{"compound": "Hg(SeCN)2", "space_group": "P21/c", "method": "hybrid DFT (HSE06)", "computed band gap [eV]": 3.18}
{"compound": "Li2Mg2PN", "space_group": "R-3m", "method": "hybrid DFT (HSE06)", "computed band gap [eV]": 0.00}
{"compound": "PbThF6", "space_group": "P-6m2", "method": "hybrid DFT (HSE06)", "computed band gap [eV]": 5.81}
{"compound": "Li2Si3B2O10", "space_group": "I-42d", "method": "DFT (r2SCAN)", "computed band gap [eV]": 7.14}
{"compound": "Sb3O5F3", "space_group": "P1", "method": "hybrid DFT (HSE06)", "computed band gap [eV]": 4.21}
{"compound": "Na3CdTcO6", "space_group": "C2", "method": "hybrid DFT (HSE06)", "computed band gap [eV]": 2.17}
{"compound": "Li3NiNCl", "space_group": "Imm2", "method": "DFT (r2SCAN)", "computed band gap [eV]": 0.00}
{"compound": "defect chalcopyrite HgGa2Se4", "space_group": "I-4", "method": "G0W0 with spin-orbit coupling", "computed band gap [eV]": 1.97, "measured": "band gap 1.95 eV (defect chalcopyrite, 298 K)"}
{"compound": "LaAl2Ge2", "space_group": "P-3m1", "method": "r2SCAN+rVV10", "computed band gap [eV]": 0.00, "measured": "band gap 0 eV (a metal, no gap)"}
{"compound": "delafossite AgScO2", "space_group": "R-3m", "method": "DD-r2SCANH with spin-orbit coupling", "computed band gap [eV]": 4.00, "measured": "optical gap 3.8 eV (powder, diffuse reflectance)"}
{"compound": "PbF2", "space_group": "P-3m1", "method": "DD-RSH-CAM with spin-orbit coupling", "computed band gap [eV]": 4.43, "measured": "PbF2 (CaF2 type, Fm-3m): band gap 5.0 eV (approximate)"}
{"compound": "LiPdPtCu", "space_group": "P4/nmm", "method": "DFT (r2SCAN)", "computed band gap [eV]": 0.00}
{"compound": "Li6PdSi2", "space_group": "P3m1", "method": "DFT (r2SCAN)", "computed band gap [eV]": 0.00}
{"compound": "CsCN", "space_group": "R3m", "method": "hybrid DFT (HSE06)", "computed band gap [eV]": 6.17}
{"compound": "NbSF3", "space_group": "Imm2", "method": "DD-r2SCANH with spin-orbit coupling", "computed band gap [eV]": 5.09}
{"compound": "La2NI2Br", "space_group": "Ibam", "method": "DD-r2SCANH with spin-orbit coupling", "computed band gap [eV]": 4.16}
{"compound": "Y2InGe2", "space_group": "P4/mbm", "method": "DFT (r2SCAN)", "computed band gap [eV]": 0.00}
{"compound": "In2TeSe2", "space_group": "R3m", "method": "hybrid DFT (HSE06)", "computed band gap [eV]": 0.34}
{"compound": "LiZnAs", "space_group": "P63mc", "method": "DD-r2SCANH with spin-orbit coupling", "computed band gap [eV]": 1.40, "measured": "LiZnAs (F-43m): band gap 1.51 eV (300 K, optical absorption edge)"}
{"compound": "SnGeF4", "space_group": "C2", "method": "hybrid DFT (HSE06)", "computed band gap [eV]": 4.64}
{"compound": "Sn3O4", "space_group": "P21/c", "method": "hybrid DFT (HSE06)", "computed band gap [eV]": 2.69, "measured": "Sn3O4 (P21/c): band gap 2.61 eV (nanostructure, diffuse reflectance)"}
{"compound": "Li10AuN3", "space_group": "Pmmm", "method": "hybrid DFT (HSE06)", "computed band gap [eV]": 0.64}
{"compound": "BaH2", "space_group": "P4/nmm", "method": "hybrid DFT (HSE06)", "computed band gap [eV]": 3.53}
{"compound": "D022 NbNi3", "method": "DFT (r2SCAN)", "computed band gap [eV]": 0.00}